Calculated properties

Crystal  Space group  System  measured  Theory  Result
wurtzite cadmium(II) sulfide  #186  +4.5% (0001) biaxial strain  unstrained CdS (P63mc): volume = 25.12 Å³/atom (diffraction)  PET-MAD-S 1.6+D3(BJ) (machine-learned potential)  volume 25.8 Å³/atom
Sc₄GeO₈  #12  -  -  PBEsol  volume 11.8 Å³/atom
Mg₆SnO₈  #225  -  -  PBEsol  calculated band gap 3.78 eV
Bi₂GeO₅  #36  -  Bi2GeO5 (orthorhombic, Cmc21): optical gap = 3.35 eV (powder, nanostructure, from absorption edge near 370 nm, nanosheet microflowers, UV-vis diffuse reflectance)  HSE06  calculated smallest direct gap 3.860 eV
RbReCl₆  #148  -  -  PET-OMat-S (machine-learned potential)  bulk modulus 7 GPa
Hf₂RuAu  #225  -  -  SevenNet-l3i5 (machine-learned potential)  shear modulus (Hill average) 8.12 GPa; Young's modulus (Hill average) 23.96 GPa; elastic constant C11 167.8 GPa; elastic constant C12 167.3 GPa; elastic constant C44 25.87 GPa; Poisson's ratio (Hill average) 0.476
AgCu2Zn4  I4/mmm  -  -  PBEsol  density of states within about 0.2 eV of the Fermi level 0.216 states/eV per atom
CuPbGeAs₃  #1  -  -  MACE-MPA-0 (machine-learned potential)  energy of formation 0.04 eV/atom